First-principles data

Formula & Space group & System & Theory & Remark & Result & observed \\
\hline
ZnHgCaSi2 & #119 & - & PBEsol & - & volume 19.4 Å3/atom & - \\
Cs2Sb2TeSe3 & P1 & - & HLE17 & - & electron effective mass m* 0.88 m₀ & - \\
BiS2 & #12 & - & r2SCAN+D3(BJ) & - & volume 26.7 Å3/atom & - \\
1T-TaS2 & - & ε_[11-20] = +2%, uniaxial & HSE06+D3(BJ) & - & calculated band-gap energy 0.00 eV & - \\
rock-salt InN & #225 & - & HSE06 & - & volume 12.5 Å3/atom & InN (P63mc): volume 15.39 Å³/atom (diffraction) \\
ScAg2BiS4 & P2/m & - & PBEsol & - & directionally averaged hole effective mass (harmonic mean) 0.198 m₀; G_Hill 18.95 GPa; Young's modulus E in the Hill approximation 52.61 GPa; median of the optical transition energies 3.046 eV; Voigt-Reuss-Hill Poisson ratio ν_VRH 0.388 & - \\
Co8WTiTa2 & #115 & under 4 GPa pressure & LDA & - & magnetic moment 0.10 μB per atom & - \\
AuLiF2 & #166 & - & r2SCAN+D3(BJ) & - & electron effective mass m* 1.10 m₀ & - \\
MoCr6Nb & #123 & - & PBEsol & - & volume 12.5 Å3/atom & - \\
TaMo2WO8 & #10 & +2.25% [100]/[001] shear strain & WC & - & near-Fermi-level density of states (DOS, window half-width ≈ 0.4 eV) 0.429 states/eV per atom & - \\
Ga2Co2Se5 & #164 & under 4.5 GPa pressure & LDA & - & spin polarization near the Fermi level -20.07 %; maximum local spin moment 0.485 Bohr magnetons & - \\
Cd5SSe4 & #87 & - & r2SCAN & doubtful: the gap is so narrow that the bands may be crossed or inverted & calculated lowest direct band-gap energy E_dir 0.404 eV & - \\
NiLaO6Br & #149 & constrained to the LaNiO6I lattice & PBEsol+DMFT & - & calculated band-gap energy 2.51 eV & - \\
Pb4AlLi3La2 & #115 & - & PBEsol & - & near-Fermi-level density of states (DOS, window half-width ≈ 0.2 eV) 0.140 states/eV per atom & - \\
Ca4RhGa3 & Pmm2 & - & r2SCAN-L & - & near-Fermi-level density of states (DOS, window half-width ≈ 0.2 eV) 0.594 states/eV per atom & - \\
Cu8RhCoPt4 & #10 & - & LDA & - & magnetic moment 0.14 μB per atom & - \\
InCoHf2 & #123 & ↑↓↑↓ spin stacking of (110) planes & HISS & - & magnetic moment 0.00 μB per atom & - \\
C4H4N6O5 & #14 & - & HSE06+D3 & - & calculated band-gap energy 2.44 eV & optical gap 2.45 eV (295 K, optical absorption edge) \\
PbCdSeTe & #129 & - & WC & - & volume 28.4 Å3/atom & - \\
Ir7Mo & #187 & constrained to the MoCo7 lattice & PBEsol+SOC & doubtful & near-Fermi-level density of states (DOS, window half-width ≈ 0.2 eV) 0.645 states/eV per atom & - \\
WZr4C4 & #87 & - & HSE06 & - & bulk modulus K 219 GPa & - \\
CuLu2O4 & #139 & - & SevenNet-l3i5 (machine-learned potential) & - & frequency of the lowest Γ-point optical mode (negative values denote imaginary frequencies) 51.85 1/cm & - \\
gupeiite (Fe3Si) & - & - & WC & - & calculated band-gap energy 0.00 eV & band gap 0 eV (metallic, no gap) \\
Rb2GeBr2I2 & I4/mmm & +2% biaxial strain in the (001) plane & HSE06 & - & out-of-plane strain ε⊥ for the (001) orientation -1.024 % & - \\